Calculations on Th4Cr2Ni2Si6CSe2 (space group I4/mmm, No. 139) with DFT-r2SCAN yield a mean atomic volume of 18 Å³ per atom.
Calculations on Tc4N (space group P2/m, No. 10) with DFT-r2SCAN yield a mean atomic volume of 13 Å³ per atom.
Calculations on Ti6Ga2N (space group Fm-3m) with DFT-r2SCAN yield a mean atomic volume of 15 Å³ per atom.
With DFT-PBEsol, we obtain for keatite (SiO2) (space group P43212) a mean atomic volume of 14 Å³ per atom. Experiment gives it a volume of 13.22 Å³/atom (293 K, diffraction).
Calculations on Ca4Pb3Sn (space group P4/mmm, No. 123) with DFT-PBEsol yield a mean atomic volume of 28 Å³ per atom.
Calculations on Hg5Al2Te8 (space group I-4m2, No. 119) with r2SCAN+rVV10 yield a mean atomic volume of 33 Å³ per atom.
With DFT-r2SCAN, we obtain for ZnCr3O4 (space group Cm, No. 8) a mean atomic volume of 12 Å³ per atom.
Calculations on Ti3P (space group Pnma, No. 62) with DFT-r2SCAN yield a mean atomic volume of 15 Å³ per atom.
With DFT-r2SCAN, we obtain for Hf3Ti3Ge2B (space group P-62m, No. 189) a mean atomic volume of 17 Å³ per atom.
With r2SCAN+rVV10, we obtain for HgTh6Te5 (space group P4/mmm, No. 123) (non-spin-polarized) a mean atomic volume of 28 Å³ per atom.
With DFT-r2SCAN, we obtain for La3Ti4O12 (space group Pmm2, No. 25) a mean atomic volume of 12 Å³ per atom.
Calculations on BaSrPbTiO6 (space group I-4, No. 82) with DFT-r2SCAN yield a mean atomic volume of 14 Å³ per atom.
With DFT-PBEsol, we obtain for Y3Zr3NiSb2 (space group P-62m, No. 189) a mean atomic volume of 23 Å³ per atom.
With DFT-r2SCAN, we obtain for SrBeSi2N4 (space group P-62c) a mean atomic volume of 12 Å³ per atom.
With DFT-r2SCAN, we obtain for Ca4Bi2O9 (space group P-3c1, No. 165) a mean atomic volume of 14 Å³ per atom.
Calculations on Mo2Ni3P (space group P4332, No. 212) with DFT-r2SCAN yield a mean atomic volume of 12 Å³ per atom.
With DFT-r2SCAN, we obtain for NiTi2Te4 (space group C2/m, No. 12) a mean atomic volume of 23 Å³ per atom.
Calculations on LaErIr2 (space group P4/mmm, No. 123) with DFT-PBEsol yield a mean atomic volume of 20 Å³ per atom.
With DFT-r2SCAN, we obtain for Mg4Zn4TeS7 (space group P-4m2) a mean atomic volume of 22 Å³ per atom.
With DFT-r2SCAN, we obtain for Nb9AuIn (space group I4mm, No. 107) a mean atomic volume of 18 Å³ per atom.
Calculations on Ta3WCN3 (space group Pmm2, No. 25) with DFT-r2SCAN yield a mean atomic volume of 11 Å³ per atom.
With DFT-r2SCAN, we obtain for Ta8ZnAl (space group P4/mmm, No. 123) a mean atomic volume of 17 Å³ per atom.
With DFT-r2SCAN, we obtain for TiTa2V2C3 (space group R-3m) a mean atomic volume of 12 Å³ per atom.
With DFT-r2SCAN, we obtain for CsY3ThNi3C9 (space group Pmn21, No. 31) a mean atomic volume of 15 Å³ per atom.
Calculations on ordered Ga0.875Al0.125Sb (space group F-43m, No. 216) with r2SCAN+rVV10 yield a mean atomic volume of 29 Å³ per atom.
Calculations on ordered Hf0.25Zr0.75Si2 (space group Pmm2, No. 25) with DFT-r2SCAN yield a mean atomic volume of 17 Å³ per atom.
Calculations on Y3CoNi2Al3 (space group P-62m, No. 189) with DFT-r2SCAN yield a mean atomic volume of 18 Å³ per atom.
With DFT-r2SCAN, we obtain for V4N (space group P3121) a mean atomic volume of 12 Å³ per atom.
Calculations on HfO (space group P-62m, No. 189) with DFT-r2SCAN yield a mean atomic volume of 12 Å³ per atom.
Calculations on TiRh3IrAl (space group P4/mmm, No. 123) with DFT-r2SCAN yield a mean atomic volume of 14 Å³ per atom.
Calculations on In2ClF (space group Pmc21, No. 26) with r2SCAN+rVV10 yield a mean atomic volume of 24 Å³ per atom.
Calculations on Th2SnO2 (space group I4/mmm, No. 139) with DFT-r2SCAN yield a mean atomic volume of 21 Å³ per atom.